First-principles data

Calculations on FePd₄Au (Pmmm) with HISS yield a calculated band gap E_g of 0.0 eV.

Calculations on La₂Al₂Se (C2/m) with HISS yield a calculated band gap E_g of 0.0 eV.

Calculations on MgCd2HgS4 (Pm) (+2.4% uniaxial strain along [001], other dimensions held) with hybrid DFT (HSE06) yield a calculated band gap E_g of 2.0 eV.

Calculations on SrPtSn₂Si (I4mm) with HISS yield a calculated band gap E_g of 0.0 eV.

With hybrid DFT (HSE06), we obtain for TiRhAu (C2/c) (on the lattice of TiRhCu) a calculated band gap E_g of 0.0 eV.

Calculations on Zr₂TiSnS₆Se₂ (Cm) with r²SCAN+D3(BJ) yield a calculated band gap E_g of 0.0 eV.

Calculations on In₂Bi₃SbTe₂ (P1) with DFT (LDA) yield a calculated band gap E_g of 0.0 eV.

With DFT (r2SCAN), we obtain for ordered MgS₀.₆Se₀.₄ (Cm) ((001) in-plane biaxial strain of +1.2%) a calculated band gap E_g of 3.5 eV.

With rev-vdW-DF2, we obtain for Sr2Au2Sn (C2/m) a calculated band gap E_g of 0.0 eV.

Calculations on hexagonal Pd₂Ge ((0001) in-plane biaxial strain of +3%) with SOGGA11 yield a calculated band gap E_g of 0.0 eV.

With DFT (LDA), we obtain for LaNiPdAs₂ (I4̄m2) ((110) in-plane biaxial strain of +1.5%) a calculated band gap E_g of 0.0 eV.

Calculations on BeZn2Ge3As6 (C2) with r²SCAN+SOC yield a calculated band gap E_g of 0.0 eV.

Calculations on ordered Sn₀.₁₂₅Si₀.₈₇₅ (R3m) with BEEF-vdW (remark: doubtful: so small a gap may close between the k-points) yield a calculated band gap E_g of 0.1 eV.

With PBEsol0, we obtain for RbBe2F5 (C2) (+4.5% shear strain between [010] and [100]) a calculated band gap E_g of 10.3 eV.

With PBE0, we obtain for Cd₅HgSe₂Te₄ (C2) a calculated band gap E_g of 1.7 eV.

Calculations on MgCdZn4Se2Te4 (C222) with HSE12 yield a calculated band gap E_g of 2.3 eV.

Calculations on LaScIn₂O₆ (R3̄) with DFT (r2SCAN) yield a calculated band gap E_g of 3.4 eV.

With hybrid DFT (HSE06), we obtain for plattnerite (plumbic oxide) ((110) in-plane biaxial strain of +1%) a calculated band gap E_g of 0.2 eV. Measurements on unstrained PbO2 (β, P42/mnm) find an optical gap of 1.7 eV.

With BEEF-vdW, we obtain for InGa₃N₃As (Cm) ((010) in-plane biaxial strain of +3%) a calculated band gap E_g of 0.0 eV.

With TASK, we obtain for Rb₂HfI₆ (R3̄) a calculated band gap E_g of 3.2 eV.

With r²SCAN+rVV10, we obtain for Th₃Te₃H₃IBr₂ (Cm) (using the Th₃Se₃H₃IBr₂ cell parameters) a calculated band gap E_g of 2.1 eV.

Calculations on MgHg3S2Te2 (Amm2) with SCAN+rVV10 yield a calculated band gap E_g of 0.0 eV.

With DD-r²SCANH, we obtain for ferroelectric lithium metaniobate (R3c) (+1% (112̄0) biaxial strain, out-of-plane dimension fixed) a calculated band gap E_g of 5.8 eV. Experiment gives unstrained LiNbO3 (R3c) a band gap of 3.88 eV (UV absorption edge).

With DFT (PBEsol), we obtain for SrAgIn (Imm2) ((001) in-plane biaxial strain of -2.25%) a calculated band gap E_g of 0.0 eV.